Compound  Space group  System  Theory  Result  experimental value
Ga5BAs6  No. 156  -  GGA-PBEsol  lattice parameter a 3.927 angstrom; unit-cell parameter c 19.30 angstrom  -
TaW3N4  No. 5  -  GGA-PBE  lattice parameter a 5.803 angstrom; lattice constant b 10.02 angstrom; unit-cell parameter c 2.893 angstrom  -
Al2CS  R-3m  -  GGA-PBE  lattice parameter a 3.209 angstrom; unit-cell parameter c 16.49 angstrom; density 3.323 g cm⁻³; average nearest-neighbour interatomic distance 2.222 angstrom; shortest nearest-neighbor distance 2.121 angstrom  -
Si6CGe5  Pmm2  -  GGA-PBE  lattice parameter a 3.818 angstrom; lattice constant b 11.54 angstrom; unit-cell parameter c 5.372 angstrom  -
Y2TaNbO8  C2  Sc substituting for Y (site 1 of 2), 1 in 4  GGA-PBEsol  lattice parameter a 6.910 angstrom; lattice constant b 10.79 angstrom; unit-cell parameter c 5.022 angstrom; mean distance between the dopant and its 8 nearest neighbours 2.260 angstrom; volume change per atom -2.580 %  -
GaAlNP  No. 156  -  GGA-PBEsol  lattice parameter a 3.459 angstrom; unit-cell parameter c 5.802 angstrom; density 3.914 g cm⁻³; average nearest-neighbour interatomic distance 2.058 angstrom; shortest nearest-neighbor distance 1.975 angstrom  -
W3MoS2Se6  No. 6  -  PBE+D3(BJ)  lattice parameter a 5.622 angstrom; lattice constant b 3.247 angstrom; unit-cell parameter c 12.64 angstrom  -
Sn3S4Se2  No. 164  Ga on the Sn site (next to 6 S), 1-in-12 replacement  PBE+D3(BJ)  lattice parameter a 3.726 angstrom; unit-cell parameter c 17.15 angstrom; mean distance between the dopant and its 6 nearest neighbours 2.518 angstrom; volume change per atom -3.273 %  -
CeAgZnAs2  P3m1  -  GGA-PBE  lattice parameter a 4.324 angstrom; unit-cell parameter c 6.917 angstrom; density 6.867 g cm⁻³; average nearest-neighbour interatomic distance 2.705 angstrom; shortest nearest-neighbor distance 2.626 angstrom  -
In2AlSb3  No. 8  Ti on the In site (site 4 of 4), dopant: Ti, 12.5%  GGA-PBEsol  lattice parameter a 14.90 angstrom; lattice constant b 4.499 angstrom; unit-cell parameter c 12.81 angstrom; mean distance between the dopant and its 4 nearest neighbours 2.710 angstrom; volume change per atom -1.091 %  -
LaPd2Si2  No. 139  -  GGA-PBE  lattice parameter a 4.307 angstrom; unit-cell parameter c 9.977 angstrom; density 7.318 g cm⁻³; average nearest-neighbour interatomic distance 2.624 angstrom; shortest nearest-neighbor distance 2.412 angstrom  a = 4.284, c = 9.862 Å (ThCr2Si2-type tetragonal, powder X-ray diffraction)
SrHfZn2  No. 123  -  GGA-PBE  lattice parameter a 3.477 angstrom; unit-cell parameter c 7.438 angstrom; density 7.328 g cm⁻³; average nearest-neighbour interatomic distance 2.982 angstrom; shortest nearest-neighbor distance 2.866 angstrom  -
nickel oxide  No. 166  N on the O site, 1-in-14 replacement  GGA-PBEsol  lattice parameter a 2.917 angstrom; unit-cell parameter c 7.072 angstrom; mean distance between the dopant and its 6 nearest neighbours 1.945 angstrom; volume change per atom -0.615 %  -
CoPtAl2  P4/mmm  -  GGA-PBE  lattice parameter a 2.998 angstrom; unit-cell parameter c 5.895 angstrom  -
FeB-type lanthanum monosilicide  -  In on the Si site, dopant: In, 12.5%  LDA  lattice parameter a 8.349 angstrom; lattice constant b 4.004 angstrom; unit-cell parameter c 5.992 angstrom; mean distance between the dopant and its 2 nearest neighbours 2.660 angstrom; volume change per atom 3.085 %  -
Li3N-type sodium nitride  -  O on the N site, 1-in-8 replacement  GGA-PBEsol  lattice parameter a 4.421 angstrom; unit-cell parameter c 4.718 angstrom; mean distance between the dopant and its 8 nearest neighbours 2.523 angstrom; volume change per atom -0.389 %  -